DFT results

NiPd [P4/mmm], 3 + 3 superlattice | MACE-MPA-0 (machine-learned potential) | mean atomic volume 13.3 Å3/atom
Mn2Fe2Pt2CoNi [Pm], 1 + 1 superlattice | LAK | computed bandgap energy 0.00 eV
SnTiSe₄ [P222₁], m/n superlattice, m = 2, n = 2 | SevenNet-l3i5 (machine-learned potential) | bulk modulus 10 GPa
zinc-blende SiGe, m/n superlattice, m = 1, n = 1 | PBE0 | computed bandgap energy 1.72 eV; vs expt.: Si0.5Ge0.5 (alloy, amorphous): optical gap 1.45 eV (film, hydrogenated a-Si,Ge:H, about 50 at.% Ge, glow discharge, Tauc plot)
CdPbSeS [R3m] | LDA | mean atomic volume 23.2 Å3/atom
germanium(II) selenide, 2D sheet, bilayer, 180° twist, Ge above a hollow site | HSE06@PBE (remark: doubtful) | VBM depth below vacuum 5.87 eV
TiZrSe₂S₂ [P3̄m1], m/n superlattice, m = 2, n = 2 | PBE+D3(BJ) | electronic DOS in a window of about ±0.4 eV centered on the Fermi energy 0.204 states/eV per atom | Voigt–Reuss–Hill shear modulus 28.65 GPa | E_Hill 68.88 GPa | c11 122.2 GPa | c12 24.15 GPa | c13 10.15 GPa
BiSbSeTe₂, 2D sheet, 2L, θ = 180°, Te atop Bi | PBE+D3 (remark: doubtful) | electron affinity 5.41 eV
Co₂Ir₂PtRu [Pm], m/n superlattice, m = 1, n = 1 | LDA | net spin moment 0.43 Bohr magnetons per atom
Pb₄SSeTe₂ [Pm] | PBE | mean atomic volume 32.8 Å3/atom
rutile hafnium(IV) oxide | MACE-MPA-0 (machine-learned potential) | mean atomic volume 12.7 Å3/atom; vs expt.: HfO2 (P21/c): volume 11.53 Å³/atom (diffraction)
Mn2FeCoPt2Ni2 [P4mm], 2 + 2 superlattice | PBE | computed bandgap energy 0.00 eV